At the r2SCAN level, CsCd<sub>4</sub>As<sub>3</sub> (space group P4/mmm) shows a density ρ of 5.96 g/cm^3, an energy relative to competing phases of -14 meV atom⁻¹ and a cohesion energy of 2.06 eV per atom. According to r2SCAN+U+rVV10, W<sub>2</sub>Cl<sub>7</sub> (space group P4<sub>2</sub>/mmc) has a density ρ of 4.17 g/cm^3. According to PBE, VSi (space group I4<sub>1</sub>/amd) has a density ρ of 4.92 g/cm^3, a cohesion energy of 5.36 eV per atom and a density of states at the Fermi level of 0.64 per eV per atom. At the HSE06 level, RbNaMg<sub>3</sub>O<sub>4</sub> (space group Cm) shows a theoretical direct band gap of 4.23 eV. According to r2SCAN+rVV10, GeF2 (space group Pnma) has a net magnetization of 0.00 μB per atom. According to PBE, Li10Be2O7 (space group P-1) has an enthalpy of formation of -1.98 eV per atom. At the r2SCAN+U+rVV10 level, Li<sub>2</sub>MoCl<sub>6</sub> (space group R-3) shows a largest atom-resolved magnetic moment of 1.46 μ_B, a magnetisation μ<sub>0M</sub> of 0.12 T and an energy change from FM to the most stable non-FM ordering of 1 meV per magnetic atom. According to r2SCAN+U, K<sub>2</sub>CoO<sub>3</sub> (space group Cmcm) has a density ρ of 2.85 g/cm^3 and an energy relative to competing phases of 31 meV atom⁻¹. At the HSE06 level, BeCrN<sub>2</sub> (space group R3m) shows a theoretical direct band gap of 1.89 eV. According to r2SCAN+D4, Lu<sub>2</sub>SbO<sub>3</sub>Br<sub>3</sub> (space group C2/m) has an enthalpy of formation of -2.48 eV per atom. According to r2SCAN, Gd<sub>3</sub>W<sub>2</sub>B<sub>10</sub> (space group P2/m) has a K<sub>0</sub> of 203 GPa. At the PBE level, cubic Laves phase LuFe<sub>2</sub> shows a net magnetization of 1.01 μB per atom. In the lab, LuFe2 (Fd-3m) shows a saturation moment per atom of 0.99 μB (4.2 K, saturation magnetization). According to r2SCAN, AuKCl2 (space group I4/mcm) has an enthalpy of formation of -1.28 eV per atom. At the r2SCAN+U level, NaCrTi2O6 (space group Cmmm) shows a theoretical direct band gap of 1.27 eV. At the r2SCAN level, SrZrF<sub>6</sub> (space group Cmme) (gap: HSE06, wavelength: 589, thickness: 500) shows a theoretical E<sub>P</sub> at the smallest direct gap of 0.00 eV. According to r2SCAN, KCuPdO<sub>2</sub> (space group Imma) has a V/N of 16.8 Å³/atom. At the r2SCAN+U level, Ni<sub>2</sub>Pd<sub>3</sub>Au<sub>2</sub>O<sub>8</sub> (space group P-1) (remark: the magnetic order is undecided) shows a net magnetization of 0.13 μB per atom. According to PBE, MgIn<sub>3</sub> (space group R-3m) has an enthalpy of formation of -0.03 eV per atom. At the r2SCAN level, K<sub>3</sub>N (space group P4/mmm) shows a largest atom-resolved magnetic moment of 0.99 μ_B, a magnetisation μ<sub>0M</sub> of 0.00 T, an absolute spin polarisation at the Fermi level of 0.0 % and an energy change from FM to the most stable non-FM ordering of -63 meV per magnetic atom. At the PBE level, CrMoF6 (space group Fm-3m) shows an enthalpy of formation of -2.43 eV per atom. At the r2SCAN+rVV10 level, Cs<sub>3</sub>FeSe<sub>2</sub>I<sub>2</sub> (space group Immm) shows an enthalpy of formation of -1.36 eV per atom. According to PBE, LiAlF<sub>4</sub> (space group F-43m) has a density ρ of 1.31 g/cm^3, an energy relative to competing phases of 40 meV atom⁻¹ and a cohesion energy of 4.92 eV per atom. According to r2SCANh, Sm<sub>3</sub>CuSiS<sub>7</sub> (space group P6<sub>3</sub>) has a V/N of 20.9 Å³/atom. According to r2SCAN+U+rVV10 fit to orders, Monte Carlo, CoIBr (space group I212121) (transition: Néel) has a Néel temperature from energy mapping of 72 K. At the r2SCAN level, Sc<sub>3</sub>Co<sub>2</sub>Al<sub>4</sub> (space group P-6) shows a density ρ of 4.05 g/cm^3, an energy relative to competing phases of 34 meV atom⁻¹, a cohesion energy of 4.48 eV per atom and a density of states at the Fermi level of 0.39 per eV per atom. At the r2SCAN level, ZrNi<sub>4</sub>Sb (space group F-43m) shows a K<sub>0</sub> of 178 GPa. According to r2SCAN, Mn2Ru(CN)6 (space group P-31m) has a largest atom-resolved magnetic moment of 4.23 μ_B, a magnetisation μ<sub>0M</sub> of 0.00 T and an energy change from FM to the most stable non-FM ordering of -11 meV per magnetic atom. At the HSE06 level, BiCuI<sub>4</sub> (space group Imma) shows a net magnetization of 0.00 μB per atom. According to r2SCAN+rVV10, K<sub>3</sub>Nb<sub>3</sub>V<sub>2</sub>O<sub>14</sub> (space group P-3m1) has a net magnetization of 0.00 μB per atom. According to PBE, Cr<sub>4</sub>ReB<sub>5</sub> (space group Cmcm) has a V/N of 8.7 Å³/atom. At the r2SCAN level, Y<sub>2</sub>Ni<sub>3</sub>Zn<sub>14</sub> (space group R-3m) shows an enthalpy of formation of -0.35 eV per atom. At the r2SCAN level, KSrSb (space group P4/nmm) shows a V/N of 44.2 Å³/atom.